First-principles data

With DFT-PBE, we obtain for MnP-type PdSi a near-Fermi-level density of states (DOS, window half-width ≈ 0.2 eV) of 0.256 states/eV per atom. With SevenNet-0 (machine-learned potential), we obtain for ZnCdSn2O6 (#146) a bulk modulus K of 132 GPa. Calculations on the (110) facet of YScN2 (#123) (11.7 Å thick film) with DFT-r2SCAN yield an ionization potential (IP) of 3.30 eV. With MACE-MPA-0 (machine-learned potential), we obtain for Sr2PdO3 (#71) a volume of 15.6 Å^3/atom. Experiment gives Sr2PdO3 (Immm) a volume of 15.10 Å³/atom (diffraction). With PBE+D3(BJ), we obtain for a neutral W-on-Mo antisite (site 1 of 2) in WMo3S6Se2 (P-6m2) (36-atom cell, from the pure elements) a ΔEf of 0.16 eV. Calculations on a neutral Ge monovacancy in full-Heusler LiPd2Ge (periodic cell with 32 atoms) with DFT-r2SCAN (remark: doubtful: the average over energy may be far from the value at the Fermi level itself, and can even change the other way) yield a near-Fermi-level density of states (DOS, window half-width ≈ 0.4 eV) of 0.441 states/eV per atom. With DFT (LDA), we obtain for Ti-site Sb in Pb2ZrTiO6 (#99) (1/4 substitution) (remark: doubtful) a total spin magnetic moment of the cell of 0.000 μ_B and a max. atomic spin moment ms of 0.000 μ_B. With HSE06@PBE, we obtain for chalcopyrite InGaP2 a computed lowest direct bandgap of 1.959 eV. In the lab, Ga0.5In0.5P (alloy, F-43m) shows a band gap of 1.98 eV.